Computed values

PBEsol gives NbMoN2 in P-6m2 (-2% biaxial strain in the (0001) plane) an average volume per atom of 9.9 Å^3/atom.
LDA predicts that Co2NiSi6 in I4/mmm, tetragonal (+2% uniaxial strain along [100]) has an average volume per atom of 12.4 Å^3/atom.
PBEsol predicts that Ti8Al4CN3 in P2/m, monoclinic (+2% biaxial strain in the (001) plane) (remark: doubtful: the average over energy may be far from the value at the Fermi level itself, and can even change the other way) has a D(E) averaged from about 0.4 eV below to about 0.4 eV above EF of 0.449 states/eV per atom.
PBE+U gives CrAl2F9 in P-3m1, trigonal an average volume per atom of 12.9 Å^3/atom.
PBE gives YSi2TaO8 in I-4m2, tetragonal a directionally averaged hole effective mass (harmonic mean) of 2.442 m_e.
PBEsol predicts that La2CoO4 in Cmce, orthorhombic (started as Cmce) has a calculated electronic band gap of 0.00 eV.
PET-OMat-S (machine-learned potential) predicts that LaB3C3 in R3m, rhombohedral (remark: doubtful: it relaxed to a cell whose proportions differ from the given one's by over 8%) has an average volume per atom of 10.2 Å^3/atom.
HSE06@PBE predicts that ordered InTe0.125S0.125Se0.75 in R3m, rhombohedral (-1% biaxial strain in the (0001) plane) has a calculated Eg^dir of 1.109 eV.
PBE gives fcc Fe in Fm-3m, cubic (remark: not the ground state) a magnetic moment of 1.05 μ_B/atom. Measurements on Fe (fcc, Fm-3m) find a saturation moment per atom of 2.5 μB (film, metastable fcc, epitaxial, high-spin, lattice constant 3.65 A).
PW91 gives Zr2SiC3 in Cm, monoclinic a D(E) averaged from about 0.2 eV below to about 0.2 eV above EF of 0.411 states/eV per atom.
PBEsol gives In2Al3P2As3 in Imm2 (on the lattice of Ga2Al3P2As3) a calculated electronic band gap of 1.17 eV.
PET-OMat-S (machine-learned potential) gives GdBi2O4I in P4/mmm, tetragonal (at 4 GPa) an average volume per atom of 18.1 Å^3/atom. In experiments on GdBi2O4I (P4/mmm) at ambient pressure, the volume is 18.45 Å³/atom (diffraction).
PBEsol predicts that MnFeCo in I4mm (remark: doubtful) has a D(E) averaged from about 0.2 eV below to about 0.2 eV above EF of 1.393 states/eV per atom, a mean Fermi velocity ⟨vF⟩ of 2.757 10⁵ m/s, a spin polarisation in the vicinity of the Fermi level of -22.28 % and a largest atomic spin magnetic moment of 1.454 μB.
PBE+U gives NaSnFe2F9 in C2/c, monoclinic a largest atomic spin magnetic moment of 4.410 μB.
MACE-MPA-0 (machine-learned potential) predicts that SrTaZn4Sb4 in P2/m has a formation enthalpy of -0.10 eV/atom.
MACE-MPA-0 (machine-learned potential) gives ordered Cd0.75Zn0.25S in Cm, monoclinic (+2.4% uniaxial strain along [100], other dimensions held) an energy difference ΔE with respect to the unstrained lattice of 3.625 meV/atom and a σ_uniaxial (tensile > 0) of 1.948 GPa.
PBEsol predicts that FeNiB2 in P2_1/m, monoclinic (+0.8% uniaxial strain along [001]) has a distance from Fe to its farthest first-shell neighbor of 2.129 angstrom and an avg. transverse strain εT of -0.300 %.
PBE gives ZrSi in Cmmm, orthorhombic a D(E) averaged from about 0.2 eV below to about 0.2 eV above EF of 0.474 states/eV per atom and a mean Fermi velocity ⟨vF⟩ of 4.308 10⁵ m/s.
PBE gives PbSi4C5 in P3m1 an average volume per atom of 12.0 Å^3/atom.
SevenNet-0 (machine-learned potential) gives TaSi5C3Ge3 in Cm a formation enthalpy of 0.11 eV/atom.
PBEsol gives CsNbO3 in Amm2, orthorhombic a low-frequency dielectric constant of 8.4.
r2SCAN predicts that Rb4Cu3VF12 in I4/mmm, tetragonal has a largest atomic spin magnetic moment of 1.860 μB.
PBE gives a 2D slab of BiSbTe3 a lowest zone-center optical phonon frequency (negative if imaginary) of 41.43 cm-1.
PBEsol predicts that Rb4NCl in C2/m, monoclinic (-2.4% biaxial strain in the (001) plane) has an average volume per atom of 43.9 Å^3/atom.